ordered Ga0.5Al0.5Sb (space group P-4m2), at 2 GPa | DFT-PBEsol (remark: without LO-TO splitting) | maximum zone-center phonon frequency (no LO-TO splitting) 338 cm-1
zinc-blende GaAs (space group F-43m), -3% biaxial strain in the (001) plane, other dimensions held | DFT-HSE06 | calculated VBM–CBM gap 1.82 eV; vs lab value: unstrained GaAs (F-43m): band gap 1.43 eV (bulk)
face-centered cubic palladium | DFT-PBE | density of states N(E) averaged over approximately EF ± 0.2 eV 2.107 states/eV per atom | average electron speed at the Fermi level 2.933 10⁵ m/s | intraband plasma frequency ωp (isotropic average) 7.418 eV | bulk resistivity × MFP, directional mean 4.152 10⁻¹⁶ Ω m²; vs lab value: plasma energy 6.5 eV (crystalline, Drude range up to 0.16 eV, damping 0.16 eV, optical)
B32 NaIn, -1.2% biaxial strain in the (001) plane | DFT-PBEsol | frequency of the lowest Γ-point optical mode (negative values denote imaginary frequencies) 98.65 cm-1 | phonon-induced electrical resistivity parallel to the basal plane at 300 K 26.08 μΩ-cm | phonon resistivity ρph parallel to c at T = 300 K 23.19 μΩ-cm | electron-phonon interaction constant lambda 0.299 | mean free path of electrons at 300 K 12.56 nm
HfPtSi (space group F-43m) | DFT-PBEsol | cell volume per atom 18.3 A^3/atom; vs lab value: HfPtSi (Pnma): volume 15.91 Å³/atom (diffraction)
ordered Cd0.5Zn0.5S (space group R3m) | DFT-PBEsol (remark: without LO-TO splitting) | maximum zone-center phonon frequency (no LO-TO splitting) 324 cm-1
HfGeO4 (space group I41/a) | HSE06@PBE | calculated minimum vertical band gap 6.321 eV
SrAg2Si2 (space group I4/mmm) | DFT-PBEsol | unit cell dimension a 4.342 Å | unit-cell edge length c 10.38 Å | mass per unit volume 6.105 g cm⁻³ | avg. NN distance rNN 2.631 Å; vs lab value: a = 4.383, c = 10.464 Å (X-ray powder diffraction), density 5.94 g/cm³ (ThCr2Si2 type, X-ray density, X-ray diffraction)
CdPbSe2 (space group P-4m2) | MS2 | calculated minimum vertical band gap 1.294 eV
Nb2Hf2C3 (space group I4/mmm) | SevenNet-0 (machine-learned potential) | cell volume per atom 13.5 A^3/atom
TiVC2 (space group P4/mmm), on the lattice of TiNbC2 | DFT-r2SCAN | density of states N(E) averaged over approximately EF ± 0.2 eV 0.495 states/eV per atom | average electron speed at the Fermi level 3.949 10⁵ m/s
half-Heusler LiAlGe | DFT-PBEsol | Poisson's ratio νH in the Hill approximation 0.163 | aggregate compressional wave velocity VP 6.225 km s⁻¹ | transverse acoustic velocity vT in polycrystalline form 3.951 km s⁻¹ | θD from the mean sound velocity 497.3 K
rock-salt SiC (space group Fm-3m) | GFN1-xTB (tight binding) | cell volume per atom 9.2 A^3/atom; vs lab value: SiC (27-layer polytype, R3m): volume 10.34 Å³/atom (diffraction)
B2 ruthenium aluminide | DFT-PBEsol | density of states N(E) averaged over approximately EF ± 0.2 eV 0.778 states/eV per atom | average electron speed at the Fermi level 5.671 10⁵ m/s | intraband plasma frequency ωp (isotropic average) 7.863 eV | bulk resistivity × MFP, directional mean 5.534 10⁻¹⁶ Ω m²
ordered Ga0.5Al0.5N (space group P4/mmm), -1.2% biaxial strain in the (001) plane | PBE+D3 | E_strained − E_unstrained 3.546 meV atom⁻¹ | average in-plane normal stress (+ tensile, − compressive) -5.332 GPa
YGaN2 (space group P-4m2) | PET-MAD-S 1.6 (machine-learned potential) | G_VRH 43.01 GPa | Hill-averaged Young's modulus 117.0 GPa | stiffness matrix element C11 237.0 GPa | stiffness matrix element C12 69.41 GPa | stiffness matrix element C13 123.2 GPa | stiffness matrix element C33 158.2 GPa